DFT results

Q: What does HSE06 give for LaSF in R-3m, #166?
A: The computed band gap is 3.8 eV.
Measurements on LaSF (P4/nmm) find a band gap of 2.8 eV (optical absorption edge).